monoclinic CaTlInBr4 (calcium thallium indium bromide) in Cm, monoclinic / PBEsol / polycrystalline longitudinal sound velocity 2.068 km s⁻¹ / polycrystalline shear wave velocity 1.206 km s⁻¹ / elastic Debye temperature θD 123.8 K
MgBeGe2AsP3 in P1 / PBEsol / formation energy -0.22 eV/atom
hexagonal ZrS2 (zirconium sulfide) in P6_3mc, hexagonal, ε_biax = -4.5% in the (0001) plane / HSE06+D3 / calculated Eg (direct) 2.315 eV / energy relative to the unstrained structure 52.95 meV atom⁻¹ / average of the two in-plane principal stresses (tension taken as positive) -8.542 GPa
tetragonal Ti-Ni-Au compound Ti2NiAu in P4mm, tetragonal, ε_biax = -1.2% in the (100) plane / r2SCAN / electronic density of states near the Fermi level (within about 0.2 eV) 0.717 states/eV per atom / ⟨vF⟩ 2.997 10⁵ m/s / energy relative to the unstrained structure 2.610 meV atom⁻¹ / average of the two in-plane principal stresses (tension taken as positive) -2.236 GPa
rhombohedral CO3Sr in R3m, rhombohedral / SevenNet-0 (machine-learned potential) / Voigt–Reuss–Hill shear modulus 27.28 GPa / Hill-averaged Young's modulus 68.91 GPa / C11 125.3 GPa / C12 39.84 GPa / C13 25.55 GPa / C33 51.10 GPa; vs expt.: CO3Sr (Pnma): shear modulus = 31 GPa (Brillouin scattering)
tetragonal ordered AgBr0.2I0.8 in I4/mmm, tetragonal, ε_biax = -1% in the (110) plane / GFN1-xTB (tight binding) / calculated Eg (direct) 2.699 eV
Hg3Sn2Se4Te in R3m / PBEsol / calculated band gap 0.00 eV
tetragonal ordered Cd0.25Hg0.25Zn0.5Se in P-42m, tetragonal / HSE06 / a 5.901 Å / cell parameter along the c axis 5.981 Å / mass per unit volume 6.055 g/cc / average nearest-neighbor distance 2.529 Å / minimum first-shell distance around Cd 2.643 Å / maximum first-shell bond length around cadmium 2.643 Å
monoclinic KSSeY in C2/m, monoclinic / vdW-DF2 / formation energy referenced to the P-3m1 phases of KYS2 and KYSe2 6.999 meV atom⁻¹
monoclinic SSe3SnV in Cm, monoclinic / r²SCAN+D3(BJ) / ⟨d⟩ from the V site to its 6 NNs 2.500 Å
cubic Zn6TiO8 (zinc titanium oxide) in Fm-3m, cubic, [111] axis strained uniaxially by -0.75% / WC / energy relative to the unstrained structure 0.294 meV atom⁻¹ / tension-positive uniaxial stress -1.248 GPa
tetragonal LiAgGa2S4 (lithium silver gallium sulfide) in I-42m, tetragonal / PBE0 / calculated band gap 3.30 eV
rhombohedral MnAlO3 (manganese aluminum oxide) in R-3, rhombohedral / r2SCAN (remark: not the ground state) / electronic density of states near the Fermi level (within about 0.2 eV) 0.563 states/eV per atom / spin polarization near EF 100 % / largest on-site spin moment 3.587 μB
tetragonal Al-Ir-Zn compound AlIrZn2 in I-4m2, tetragonal / PBEsol / mean ρ0 × λ over crystal directions 13.46 10⁻¹⁶ Ω m² / ρλ figure of merit for basal-plane transport 11.50 10⁻¹⁶ Ω m² / ρλ figure of merit for c-axis transport 20.38 10⁻¹⁶ Ω m² / polycrystalline Poisson's ratio ν (Hill average) 0.298 / polycrystalline longitudinal sound velocity 5.109 km s⁻¹ / polycrystalline shear wave velocity 2.740 km s⁻¹
YSH in P63/mmc, +2% biaxial strain in the (11-20) plane / r2SCAN / calculated Eg (direct) 2.420 eV
cubic TlRbSe (thallium rubidium selenide) in F-43m, cubic / LDA / formation energy -0.62 eV/atom